{"compound": "CaCuMg", "space_group": "P4/nmm, #129", "method": "MACE-MPA-0 (machine-learned potential)", "c44 [GPa]": 22.30, "ν (Hill average)": 0.302, "longitudinal sound speed in the polycrystalline material [km/s]": 4.331, "v_t (polycrystal) [km/s]": 2.307, "θ_D from the mean sound velocity [K]": 267.3}
{"compound": "Rb2ThAu2Se4", "space_group": "C2/m", "method": "PET-MAD-S 1.6 (machine-learned potential)", "formation enthalpy [eV per atom]": -1.3}
{"compound": "Au₅Pb", "space_group": "R32, #155", "method": "EAM (force field)", "isotropic shear modulus μ (Hill approximation) [GPa]": 6.93, "E_Hill [GPa]": 20.38, "c11 [GPa]": 118.0, "c12 [GPa]": 113.6, "c13 [GPa]": 109.5, "c33 [GPa]": 182.9}
{"compound": "Mo₂Si₆Zr", "space_group": "C222, #21", "method": "GGA-PBEsol", "formation enthalpy [eV per atom]": -0.6}
{"compound": "TaNbGe", "space_group": "I4mm", "method": "GGA-PBEsol", "remark": "without LO-TO splitting", "highest Γ-point phonon frequency [cm^-1]": 213}
{"compound": "Bi₂S₂Se", "space_group": "R3m, #160", "method": "r2SCAN+rVV10", "formation enthalpy [eV per atom]": -0.5}
{"compound": "wurtzite GaP", "space_group": "P6₃mc, #186", "observed": "GaP (F-43m): volume = 20.24 Å³/atom (diffraction)", "method": "MS-B86bl", "mean atomic volume [A^3/atom]": 21}
{"compound": "CuMgSe₂", "space_group": "Cm, #8", "method": "PET-OMat-S (machine-learned potential)", "formation enthalpy [eV per atom]": -0.6}
{"compound": "CLaRh₂Si₂", "space_group": "I4/mmm, #139", "system": "with the lattice vectors of LaRh₂Si₂N", "method": "r²SCAN", "remark": "without LO-TO splitting", "highest Γ-point phonon frequency [cm^-1]": 1124}
{"compound": "Cu₂GaMg", "space_group": "P4/mmm, #123", "method": "r2SCAN-L", "near-Fermi-level density of states (DOS, window half-width ≈ 0.2 eV) [states/eV per atom]": 0.281, "Fermi-surface average of v_F [10⁵ m/s]": 10.60}
{"compound": "NbPt2", "space_group": "Immm", "method": "BLYP", "near-Fermi-level density of states (DOS, window half-width ≈ 0.2 eV) [states/eV per atom]": 0.640, "Fermi-surface average of v_F [10⁵ m/s]": 5.576}
{"compound": "Ir3PtRh4", "space_group": "R-3m", "method": "MACE-MPA-0 (machine-learned potential)", "c44 [GPa]": 149.6, "highest Γ-point phonon frequency of the simulation cell [cm^-1]": 220.2, "mixing enthalpy with respect to R3̄m IrRh and R3̄m PtRh [meV/atom]": 18.77, "ν (Hill average)": 0.289, "longitudinal sound speed in the polycrystalline material [km/s]": 5.711, "v_t (polycrystal) [km/s]": 3.109}
{"compound": "PdPt₂Y", "space_group": "P4/mmm, #123", "method": "N12", "formation enthalpy [eV per atom]": -0.9}
{"compound": "BiIn₂LaS₄", "space_group": "P2/m, #10", "method": "GGA-PBEsol", "remark": "doubtful: the gap is so narrow that the bands may be crossed or inverted", "computed bandgap energy [eV]": 0.1}
{"compound": "double perovskite AlO₆Sr₂Ta", "method": "r²SCAN", "lowest optical phonon frequency at Γ (imaginary shown as negative) [cm^-1]": 57.25}
{"compound": "CaGa₂Se₂Te₂", "space_group": "C2, #5", "method": "PBEsol+D3(BJ)", "direction-averaged hole mass m_h (harmonic mean) [mₑ]": 1.058}